Computed values

Within HSE06, BaGaTeO6 (P-31c, #163) is found to have a computed E_gap of 0.44 eV. Within HSE06, Ba2CoN2 (I4/mmm) is found to have a computed E_gap of 1.84 eV. HoVO3 (P21/c, #14) was studied in r2SCAN+U (remark: 4f levels left out), where its computed E_gap equals 1.32 eV. KCm2F8 (C2/m, #12) was studied in HSE06, where its computed E_gap equals 0.13 eV. Fr2LiYbBr6 (Fm-3m, #225) was studied in HSE06, where its computed E_gap equals 2.44 eV. Within GW (G₀W₀@r2SCAN), YNiSb (F-43m, #216) is found to have a computed E_gap of 0.57 eV. Rb3AuH (P21/m) was studied in r2SCAN+rVV10, where its computed E_gap equals 0.09 eV. chalcopyrite CuAlTe2 was studied in GW (G₀W₀@r2SCAN), where its computed E_gap equals 2.46 eV. As measured, it has a band gap of 2.06 eV (approximate). Within HSE06, Li3Ni(PO4)2 (C2/m, #12) is found to have a computed E_gap of 0.87 eV. KLiBiF6 (P-31c, #163) was studied in HSE06, where its computed E_gap equals 1.47 eV. Within GW (G₀W₀@r2SCAN), tetragonal scheelite BiVO4 is found to have a computed E_gap of 3.30 eV. gamma-Ag2WO4 (Fd-3m, #227) (using the r²SCAN-relaxed structure) was studied in G₀W₀@HSE06, where its computed E_gap equals 4.34 eV. As measured, it has a band gap of 3.21 eV (powder, diffuse reflectance). Ba2CaAsO6 (Fm-3m) was studied in HSE06, where its computed E_gap equals 0.23 eV. chalcopyrite CuGaSe2 (using the r²SCAN-relaxed structure) was studied in G₀W₀@PBE, where its computed E_gap equals 1.10 eV. When it is measured, the band gap is 1.68 eV (chalcopyrite, 300 K). Within G₀W₀@PBE, La2Ti2O7 (P21) (on the r2SCAN structure) is found to have a computed E_gap of 4.60 eV. In experiments on it, the band gap is 3.8 eV (monoclinic perovskite). Ac3NiGa2O9 (P-3m1, #164) was studied in HSE06, where its computed E_gap equals 0.23 eV. CsCu2I3 (Cmcm, #63) (structure from r2SCAN with the rVV10 vdW correction) was studied in G₀W₀@PBE, where its computed E_gap equals 3.64 eV. Within HSE06, Mn3Nb(PO4)6 (R3, #146) is found to have a computed E_gap of 0.20 eV. Within GW (G₀W₀@r2SCAN), CdZnO2 (P-4m2) is found to have a computed E_gap of 1.53 eV. NiSi3P4 (I-42m) was studied in GW (G₀W₀@r2SCAN), where its computed E_gap equals 0.79 eV. Within G₀W₀@r2SCAN, plus r2SCAN's shift by spin-orbit coupling, tetragonal AgGaS2 (using the r²SCAN-relaxed structure) is found to have a computed E_gap of 2.58 eV. When AgGaS2 (I-42d) is measured, the band gap is 2.67 eV. Within HLE17, rock-salt LaSb (Fm-3m) (on the r2SCAN+rVV10 structure) is found to have a computed E_gap of 0.48 eV. In the lab, it shows a band gap of 0 eV (NaCl type, a metal, no gap). ordered CuGaTe0.5Se1.5 (C2, #5) was studied in GW (G₀W₀@r2SCAN), where its computed E_gap equals 1.28 eV. Cu2BeSiTe4 (I-42m, #121) was studied in GW (G₀W₀@r2SCAN), where its computed E_gap equals 0.96 eV. Within evGW0, pyrochlore Y2Ti2O7 (Fd-3m, #227) (using the r²SCAN-relaxed structure) is found to have a computed E_gap of 5.05 eV.